Simulation summary

formula & space group & case & method & remark & result & experiment \\
\hline
Sb2SeTe2 & - & neutral V_Sb defect (next to 6 Te) in a sheet, 35-site supercell, all Δμ = 0 relative to the elemental phases & PBEsol & - & energy of formation 1.80 eV & - \\
Na3LiAl4O8 & C2 & neutral V_Na defect (site 2 of 2), 32-site supercell, all Δμ = 0 relative to the elemental phases & PBE & doubtful: it includes the strain energy of another functional's geometry & energy of formation 3.97 eV & - \\
MnCoS2 & P-3m1 & (10-10) slab, 5.7 Å slab & PBE & doubtful: it includes the strain energy of another functional's geometry & surface formation energy 0.52 J/m^2 & - \\
MgZnO2 & P3m1 & (11-20) slab, 8.2 Å slab & r²SCAN+rVV10 & - & ionization potential (IP) 5.98 eV & - \\
Ge3Si3N8 & P-6 & C_N defect (next to 3 Ge), sublattice concentration 1/16 & SevenNet-0+D3(BJ) (machine-learned potential) & - & substitutional energy 2.84 eV & - \\
HfZrS4 & - & Ta_Hf defect in a sheet, 25% Ta substitution & r²SCAN & - & vacuum work function 5.30 eV & - \\
Cu2O & Pn-3m & (111) slab, 7.3 Å slab & PBEsol & - & average nearest-neighbor distance ⟨d_NN⟩ 1.841 Å; extent of the slab's atomic coordinates along the surface normal 6.209 Å; minimum nearest-neighbour distance 1.825 Å & - \\
face-centered tetragonal In & - & - & PBEsol & - & atomic volume 25.6 Å³ per atom & volume 25.49 Å³/atom (diffraction) \\
3R-MoTe2 & - & free-standing 2D crystal, 3-layer & r²SCAN & doubtful & ionization potential (IP) 4.83 eV & MoTe2 (P63/mmc): ionisation energy 4.9 eV ((0001) face, photoemission) \\
NaC & I41/acd & - & CHGNet 0.3.0 (machine-learned potential) & - & atomic volume 18.2 Å³ per atom & volume 18.29 Å³/atom (diffraction) \\
TaTiRu2 & - & (110) slab, around 9 angstroms thick, outermost ruthenium swapped out for cobalt & PBE & - & electronic density of states near the Fermi level (within about 0.2 eV) 0.779 states/eV per atom & - \\
zinc-blende InP & F-43m & (110) surface, 6.3 Å film & PBE & - & E_vac − E_CBM 4.49 eV & electron affinity 4.4 eV ((110) face, derived from the photoelectric threshold) \\
InGa4As5 & R3m & - & PET-OMat-S (machine-learned potential) & without LO-TO splitting & ω_max(Γ) 255 cm-1 & - \\
BaSrCl4 & P4/mmm & - & PBEsol & - & a 5.005 Å; c-axis lattice parameter 7.127 Å & - \\
SiSn & Amm2 & (010) slab, 16.9 Å slab, dangling bonds saturated with H & LDA & - & E_vac − E_CBM 3.75 eV & - \\
GeSb2Te4 & R3m & free-standing 2D crystal, layer count 1 & rev-vdW-DF2 & doubtful & E_vac − E_CBM 4.94 eV & - \\